First-principles data

DFT-r2SCAN run on ordered Hf0.5Ti2.5Zn2 in P4/mmm finished: electrons per atom (filled shells, Hf 5d) = 3.2, band centre from the Fermi level (filled shells, Hf 5d) = -1.52 eV, electrons per atom (filled shells, Ti 3d) = 3.1, band centre from the Fermi level (filled shells, Ti 3d) = -1.35 eV, electrons per atom (filled shells, Zn 3d) = 9.9, band centre from the Fermi level (filled shells, Zn 3d) = -7.33 eV
DFT-r2SCAN run on C15 Ir2Sr finished: plasma frequency = 3.62 eV, rms Fermi velocity = 3.92 ×10⁵ m/s, resistivity times mean free path = 17.0 ×10⁻¹⁶ Ω m², spin polarisation of current = 27 %
DFT-r2SCAN run on CeN3TaZr in P21/m finished: nearest neighbours (Ta–N) = 2.15 Å, nearest neighbours (Zr–N) = 2.27 Å, nearest neighbours (Ce–N) = 2.40 Å
DFT-r2SCAN run on Ga3Al in Imm2 finished: calculated band gap = 0.0 eV
DFT-r2SCAN run on GeMg2 in P4/nmm finished: colour CIELAB (L*) = 81, colour CIELAB (a*) = -2, colour CIELAB (b*) = -5, colour CIELAB (C*) = 5
DFT-r2SCAN run on BaPtGa4 in Pmma finished: volume = 22 Å³ per atom
DFT-r2SCAN run on NaO3Os in Pnma finished: distance to the next valence band of its spin = 0.00 eV
r²SCAN+rVV10 run on AcLi2RbSb2 in P-3m1 finished: electron density of states mass = 4.6 m_e, effective density of conduction states at 300 K = 2.5e+20 per cm³, distance to the next conduction band = 1.01 eV, hole mass = 0.46 m_e, hole density of states mass = 0.96 m_e, effective density of valence states at 300 K = 2.4e+19 per cm³
r²SCAN+rVV10 run on C13H8BBr9N6Pd in P-1 finished: electrons per atom (filled shells, Pd 4d) = 8.8, band centre from the valence band top (filled shells, Pd 4d) = -1.41 eV, electrons per atom (filled shells, B 2p) = 1.8, band centre from the valence band top (filled shells, B 2p) = -5.40 eV, electrons per atom (filled shells, C 2p) = 2.6, band centre from the valence band top (filled shells, C 2p) = -5.10 eV
r²SCAN + spin-orbit coupling run on Br3FrRb2 in P-3m1 finished: valence spin splitting = 0.00 meV, valence spin splitting coefficient α = 0.00 eV Å, conduction spin splitting = 0.00 meV, conduction spin splitting coefficient α = 0.00 eV Å
r²SCAN+rVV10 run on AlKPo2 in I4/mcm finished: bulk over shear modulus = 1.54, longitudinal sound speed = 2.62 km/s, transverse sound speed = 1.54 km/s, mean sound speed = 1.71 km/s, Debye temperature = 157 K, minimum lattice thermal conductivity = 0.30 W/(m K)
r²SCAN+U run on CrO8RbW2 in P-3m1 finished: hole mass (in the ab plane) = 3.4 m_e
DFT-r2SCAN run on Cm3SiS6Cl in P21 finished: formation energy = -1.9 eV per atom
DFT-r2SCAN run on PdRh5 in P4/mmm finished: shear modulus = 133 GPa, Young's modulus = 341 GPa, Poisson ratio = 0.28, density = 12.3 g/cm³, hydrostatic bulk modulus = 262 GPa, universal anisotropy index = 0.27
DFT-r2SCAN run on GeLaNi2P in I4mm (remark: metallic, and in good metals electrons carry most of the heat) finished: bulk over shear modulus = 1.78, longitudinal sound speed = 5.30 km/s, transverse sound speed = 3.01 km/s, mean sound speed = 3.34 km/s, Debye temperature = 392 K, minimum lattice thermal conductivity = 0.98 W/(m K); vs lab value: GeLaNi2P (alloy, I4/mmm): Debye temperature 369 K (calorimetric, T^3 term of heat capacity)
r²SCAN+U run on BaInNpBr6 in P-31c finished: site moments (Np) = 3.77 μB
r²SCAN+U run on CrLiO6Si2 pyroxene in P21/c finished: shear modulus = 80.4 GPa, Young's modulus = 194 GPa, Poisson ratio = 0.20, density = 3.47 g/cm³, hydrostatic bulk modulus = 106 GPa, universal anisotropy index = 0.33
DFT-r2SCAN run on SrCuPuSe4 in P21/m finished: formation energy = -1.4 eV per atom
r²SCAN+rVV10 run on BrCl5Cs2Os in I4mm, osmium-189 Mössbauer spectra finished: isomer shift against a source of ¹⁸⁹Ir (Os) = 1.04 mm/s
r²SCAN+rVV10 run on LaYBi in P4/nmm finished: nearest neighbours (Y–Y) = 3.28 Å, nearest neighbours (Y–Bi) = 3.32 Å, nearest neighbours (La–Bi) = 3.38 Å
DFT-r2SCAN run on AuBaFS in Cmme finished: elastic constant (C44) = 12.5 GPa, elastic constant (C55) = 37.4 GPa, elastic constant (C66) = 24.1 GPa
r²SCAN+rVV10 run on ErSe4SmTl2 in P2/m finished: nearest neighbours (Er–Se) = 2.85 Å, nearest neighbours (Sm–Se) = 2.91 Å, nearest neighbours (Tl–Se) = 3.26 Å
DFT-r2SCAN run on Ga2Mg3Y in Immm finished: permittivity at 633 nm (ε1) = -1.2, permittivity at 633 nm (ε2) = 28
r²SCAN shifted to the HSE06 gap run on Cu2La2O2SSe in P4mm finished: refractive index at 589 nm (across c) = 2.71, refractive index at 589 nm (along c) = 2.57